Calculated properties

formula; space group; system; functional; remark; result; experiment
wurtzite cadmium telluride; P6_3mc; (0001) in-plane biaxial strain of -0.5%; LDA; -; calculated electronic band gap 0.53 eV; CdTe (P63mc): band gap = 1.47 eV (film, UV-Vis absorption)
Bi2 Ni1 O6 Si1; R3; -; PBEsol+U; doubtful: this method may have relaxed the cell to another structure than the given one; hole conductivity effective mass (directional harmonic mean) 0.684 m₀; -
Cu1 Na1 Sn1; P6_3/mmc; -; SevenNet-0 (machine-learned potential); doubtful: it relaxed to a cell whose proportions differ from the given one's by over 8%; lowest optical phonon frequency at Γ (imaginary shown as negative) 58.49 cm-1; -
ordered Hf0.5Zr0.5S2; -; atomically thin sheet, uniaxially strained in-plane by +2%, normal to a shortest lattice vector; PBE; -; VBM depth below vacuum 6.43 eV; -
rock-salt potassium chloride; -; -; PBE+D3; -; "G_Hill 9.13 GPa; Young's modulus (Voigt–Reuss–Hill average) 22.88 GPa; C11 35.22 GPa; C12 5.57 GPa; C44 6.53 GPa"; shear modulus = 9.9 GPa (single crystal, geometric mean [C44(C11-C12)/2]^1/2 from single-crystal stiffnesses), Young's modulus = 24 GPa (298 K, forged single crystal), C11 = 40.5 GPa (298 K, isothermal), C12 = 7.11 GPa (cubic, single crystal, 298 K), C44 = 6.5 GPa (single crystal)
Pb1 Sn1; Pmma; -; PBEsol; -; lowest optical phonon frequency at Γ (imaginary shown as negative) 14.46 cm-1; -
Ir1 Mn1 Nb1 Ni1; Pmm2; -; MACE-MPA-0 (machine-learned potential); -; "G_Hill 81.88 GPa; Young's modulus (Voigt–Reuss–Hill average) 214.6 GPa"; -
N6 Ti5 Zr1; C2/m; -; PBE; -; heat of formation -1.69 eV/atom; -
BiSb3S3Te3; -; sheet, +6% biaxial strain in its plane; PBE; -; calculated electronic band gap 0.38 eV; -
Cr2 I1 P1; Pmn2_1; +1% axial strain in the [001] direction; SevenNet-l3i5 (machine-learned potential); -; average volume per atom 18.9 A^3/atom; -
Be12 Mn1; I4/mmm; -; PBE; -; "ρ 2.538 g/cm3; mean distance to the closest neighbouring atom 2.143 Å; a 7.192 Å; unit-cell parameter c 4.127 Å; mean distance d_avg of the 20 nearest atoms from the Mn site 2.619 Å"; density = 2.4 g/cm³ (298 K), a = 7.276, c = 4.256 Å (ThMn12 type)
C1 Hf3 N2; P-3m1; +2% strain along [0001], no Poisson relaxation; LDA; -; "mean distance to the closest neighbouring atom 2.251 Å; minimum first-shell coordination distance d_min of N 2.245 Å; distance from nitrogen to the furthest atom in its first coordination sphere 2.302 Å"; -
S1 Se1 Sn1; -; atomically thin sheet, in the WSSe lattice; PBEsol; -; electronic density of states near the Fermi level (within about 0.2 eV) 0.611 states/eV per atom; -
F3 Sn1 Tl1; Pm-3m; 3 GPa; PBEsol; -; "a 4.544 Å; ρ 6.728 g/cm3; mean distance to the closest neighbouring atom 2.460 Å; minimum first-shell coordination distance d_min of Sn 2.272 Å; distance from tin to the furthest atom in its first coordination sphere 2.272 Å; volumetric strain -5.739 %"; -
CuAu-type NaBi; -; -; PBE+D3; -; average volume per atom 27.7 A^3/atom; -
Ba2 O6 Ti1 Zr1; P4mm; initialized in the P4mm phase; PBE; -; calculated electronic band gap 2.37 eV; Ba2 O6 Ti1 Zr1 (alloy, Pm-3m): band gap = 3.3 eV (diffuse reflectance)